tetragonal CuSn<sub>2</sub> (I4/mmm, no. 139) by PBE+D3(BJ) => density 7.971 g/cm³, mean distance to the nearest neighbour 2.854 Å, lattice constant a 3.164 Å, lattice constant c 12.53 Å, mean distance from the Sn site to its 13 nearest neighbours 3.208 Å
rhombohedral In<sub>5</sub>PAs<sub>2</sub>Sb<sub>2</sub> (R3m, no. 160), (0001) biaxial strain, ε = -3% by PBE => volume 30.3 Å³/atom
orthorhombic Na<sub>9</sub>Pb<sub>4</sub> (Cmcm, no. 63) by LDA => density of states within about 0.4 eV of the Fermi level 0.291 states/eV per atom
CuMgO₂ (P6̄m2) by r2SCAN+D4 => volume 10.7 Å³/atom
Pt8GeSi7 (Pm), +4.5% shear strain between [100] and [001] by MACE-MPA-0 (machine-learned potential) => energy relative to the unstrained cell 9.053 meV/atom, shear stress 4.136 GPa
α-magnesium hydride (P4<sub>2</sub>/mnm, no. 136) by GLLB-SC => calculated band gap 7.22 eV
beta-silicon nitride, under uniaxial strain of -0.75% in the [0001] direction by PBE+D3 => calculated band gap 4.33 eV [observed: unstrained Si3N4 (amorphous): band gap 5.0 eV (approximate value)]
tetragonal MgPbS<sub>2</sub> (P4/mmm, no. 123) by PET-OMat-S (machine-learned potential) => shear modulus (Hill average) 34.45 GPa, Young's modulus (Hill average) 86.42 GPa, elastic constant C11 101.5 GPa, elastic constant C12 54.39 GPa, elastic constant C13 20.09 GPa, elastic constant C33 135.8 GPa
Zn2SnSiO6 (R3) by PBE+U => volume 10.3 Å³/atom
monoclinic Zn<sub>5</sub>Ge<sub>3</sub>O<sub>8</sub> (Cm, no. 8), under 1 GPa by rev-vdW-DF2 => calculated smallest direct gap 1.111 eV
monoclinic TiPtNi<sub>2</sub>Si<sub>4</sub> (Pm, no. 6), (001) biaxial strain, ε = +0.8% by PBE => longest distance from Ni to its first shell of neighbours 2.712 Å, strain normal to the (001) plane -0.886 %
monoclinic SnSi<sub>7</sub>Ge<sub>8</sub> (Pm, no. 6), (100) biaxial strain, ε = +2% by PBEsol (remark: doubtful: the gap is so narrow that the bands may be crossed or inverted) => calculated smallest direct gap 0.143 eV
hexagonal In<sub>2</sub>GaAs<sub>3</sub> (P6<sub>3</sub>mc, no. 186), (0001) biaxial strain, ε = +1% by LDA => energy relative to the unstrained cell 2.111 meV/atom, mean in-plane stress, positive in tension 1.285 GPa
face-centered cubic iridium by PBE => volume 14.5 Å³/atom [observed: volume 14.15 Å³/atom (diffraction)]
w-BN (P63mc) by HSE06 => calculated smallest direct gap 9.966 eV [observed: BN (hexagonal (layered), P63/mmc): smallest direct gap 6.42 eV (film, 300 K, photocurrent excitation spectroscopy)]
trigonal HfSnS<sub>2</sub>Se<sub>2</sub> (P3m1, no. 156), biaxially strained by +3% in the (0001) plane, cell otherwise fixed by PBE+D3(BJ) => mean distance to the nearest neighbour 2.640 Å, shortest distance from S to its first shell of neighbours 2.571 Å, longest distance from S to its first shell of neighbours 2.633 Å
Li2C3 (C2/m) by rev-vdW-DF2 (remark: doubtful: it includes the strain energy of another functional's geometry) => formation energy 0.25 eV/atom
trigonal Ga<sub>6</sub>P<sub>5</sub>As (P3m1, no. 156), +4.5% [0001]/[1-100] shear strain by PBEsol => calculated smallest direct gap 0.925 eV
trigonal TaNbSi<sub>2</sub>C<sub>4</sub> (P3m1, no. 156), P3m1 atomic arrangement with 30% mixed pairs by LDA (remark: doubtful: it includes the strain energy of another functional's geometry) => formation energy 0.06 eV/atom
cubic HS (F-43m, no. 216) by LDA => formation energy 0.51 eV/atom
orthorhombic Ni<sub>8</sub>As<sub>6</sub>BiSb (Fmm2, no. 42), under uniaxial strain of +1.5% in the [001] direction by PBE => density of states within about 0.4 eV of the Fermi level 0.615 states/eV per atom, energy relative to the unstrained cell 1.061 meV/atom, uniaxial stress, positive in tension 1.404 GPa
tetragonal manganese disilicide (I4/mmm, no. 139) by PBE => formation energy -0.33 eV/atom
hexagonal scandium nitride (P6<sub>3</sub>/mmc, no. 194) by SevenNet-l3i5 (machine-learned potential) => energy relative to the rocksalt structure 313.1 meV/atom
rhombohedral Ge<sub>2</sub>InGaTe<sub>5</sub> (R3m, no. 160) by MS2 => density of states within about 0.2 eV of the Fermi level 0.277 states/eV per atom
Sc2O3 (R-3), at 4 GPa by AM05 => volume 11.9 Å³/atom [observed: Sc2O3 (Ia-3) at ambient pressure: volume 11.89 Å³/atom (296 K, diffraction)]
trigonal CdHgSe<sub>2</sub> (P3m1, no. 156), biaxially strained by -4.5% in the (11-20) plane, cell otherwise fixed by HSE06 => calculated smallest direct gap 0.552 eV
orthorhombic MgZnO<sub>2</sub> (Pmn2<sub>1</sub>, no. 31) by r2SCAN (remark: doubtful: it includes the strain energy of another functional's geometry) => formation energy -2.24 eV/atom
rhombohedral In<sub>4</sub>GaP<sub>5</sub> (R3m, no. 160) by MACE-MPA-0 (machine-learned potential) => shear modulus (Hill average) 29.61 GPa, Young's modulus (Hill average) 77.59 GPa, elastic constant C11 113.1 GPa, elastic constant C12 47.87 GPa, elastic constant C13 41.66 GPa, elastic constant C33 124.2 GPa
trigonal WTeMoO<sub>9</sub> (P-3m1, no. 164), P-3m1 atomic arrangement with 100% mixed pairs by PBEsol => formation energy -1.65 eV/atom
rhombohedral perovskite potassium niobate by PBEsol => volume 12.8 Å³/atom [observed: KNbO3 (P4mm): volume 12.98 Å³/atom (diffraction)]
Y2TaNbO8 (P-4m2) by revPBE => calculated smallest direct gap 2.456 eV
Au7Cu (C2/m), +3% biaxial strain in the (100) plane, other dimensions held by PBEsol => mean distance to the nearest neighbour 2.837 Å, shortest distance from Au to its first shell of neighbours 2.778 Å, longest distance from Au to its first shell of neighbours 3.016 Å